First-principles data

| crystal | space group | system | lab value | method | remark | result |
|---|---|---|---|---|---|---|
| In₂Ga₃AlP₆ | P4̄m2 | - | - | PET-MAD-S 1.6 (machine-learned potential) | - | elastic stiffness c44 55.34 GPa; Poisson's ratio (Voigt–Reuss–Hill average) 0.261; hardness (Vickers, empirical estimate) 6.398 GPa; longitudinal wave speed cL in a polycrystal 5.654 km s⁻¹; speed of sound (shear waves, polycrystal) 3.217 km s⁻¹; Debye characteristic temperature from elastic data 379.8 K |
| MgGeSe₃ | R3̄ | - | - | PBEsol | - | elastic stiffness c33 88.53 GPa; elastic stiffness c44 17.61 GPa; Poisson's ratio (Voigt–Reuss–Hill average) 0.344; longitudinal wave speed cL in a polycrystal 4.244 km s⁻¹; speed of sound (shear waves, polycrystal) 2.071 km s⁻¹; Debye characteristic temperature from elastic data 246.3 K |
| Mg3TaIr4 | P4/mmm | - | - | PBEsol | - | intrinsic resistivity at 300 K 4.6 μΩ cm |
| ZrTa3Si4Te4 | I4mm | - | - | rVV10 | - | V/N 22.1 Å3/atom |
| LiAlSe₂ | I4̄2d | - | LiAlSe2 (Pna21): band gap = 3.6 eV (powder, optical band gap) | CAM-B3LYP | - | calculated band gap 6.81 eV |
| Ga3AlAs2Sb2 | R3m | +2% uniaxial strain along [1-100] | - | MACE-MPA-0 (machine-learned potential) | - | strain energy 2.243 meV/atom; uniaxial stress (tension positive) 1.356 GPa |
| TaSi₄C₄Sn | P3m1 | - | - | HSE06 | without LO-TO splitting | ω_max(Γ) 933 1/cm |
| Ni₆GeSi₂ | P6̄ | on the lattice of Pd6GeSi2 | - | rSCAN | - | DOS within ~0.2 eV of EF 0.394 states/eV per atom |